Simulation summary

## TlInP₂Se₆ (space group P1̄)
RPBE results
remark: it relaxed far from the starting structure
volume per atom: 37.7 Å³/atom
experiment: volume = 26.06 Å³/atom (175 K, diffraction)

## intermetallic GdPd₃ (space group Pm3̄m)
LAK results
volume per atom: 18.8 Å³/atom
experiment: volume = 16.98 Å³/atom (diffraction)

## gamma-Ag2WO4 (space group Fd-3m)
DFT-r2SCAN results
volume per atom: 14.6 Å³/atom

## chalcopyrite copper indium sulfide
vdW-DF3-opt2 results
volume per atom: 21.4 Å³/atom
experiment: volume = 21.04 Å³/atom (diffraction)

## AlVTe₂O₈ (space group P2₁/c)
RPBE results
remark: it relaxed far from the starting structure
volume per atom: 16.6 Å³/atom
experiment: volume = 13.05 Å³/atom (298 K, diffraction)

## alpha-uranium disilicide
revPBE results
volume per atom: 18.4 Å³/atom
experiment: volume = 18.14 Å³/atom (diffraction)

## AlB2-type hafnium diboride (space group P6/mmm)
vdW-DF-cx results
volume per atom: 9.8 Å³/atom
experiment: volume = 9.90 Å³/atom (diffraction)

## CaCl2-type calcium bromide
DFT-PBEsol results
volume per atom: 31.8 Å³/atom
experiment: volume = 32.74 Å³/atom (diffraction)

## rock-salt lanthanum monoselenide (space group Fm3̄m)
MACE-MPA-0 (a learned potential that was trained on PBE), at its own relaxed structure and not DFT's results
volume per atom: 28.4 Å³/atom
experiment: volume = 27.65 Å³/atom (diffraction)

## MnIrSn (space group F-43m)
optB86b-vdW results
volume per atom: 18.9 Å³/atom
experiment: volume = 19.69 Å³/atom (diffraction)

## YAg (space group Pm-3m)
MACE-MPA-0 (a learned potential that was trained on PBE), at its own relaxed structure and not DFT's results
volume per atom: 24.4 Å³/atom
experiment: volume = 23.52 Å³/atom (diffraction)

## intermetallic Ce₃Al (space group P6₃/mmc)
revPBE results
volume per atom: 26.7 Å³/atom
experiment: volume = 29.27 Å³/atom (diffraction)

## hcp cobalt
HSEsol results
volume per atom: 10.5 Å³/atom
experiment: volume = 11.07 Å³/atom (diffraction)

## BaHo2CuO5 (space group Pnma)
PBE0 results
volume per atom: 13.5 Å³/atom
experiment: volume = 13.67 Å³/atom (diffraction)

## orthorhombic Sb2Se3 (space group Pnma)
PET-MAD (a learned potential that was trained on r²SCAN), at its own relaxed structure and not DFT's results
volume per atom: 29.6 Å³/atom
experiment: volume = 26.92 Å³/atom (diffraction)

## CsCl-type TiOs
AM05 results
volume per atom: 14.3 Å³/atom
experiment: volume = 14.61 Å³/atom (diffraction)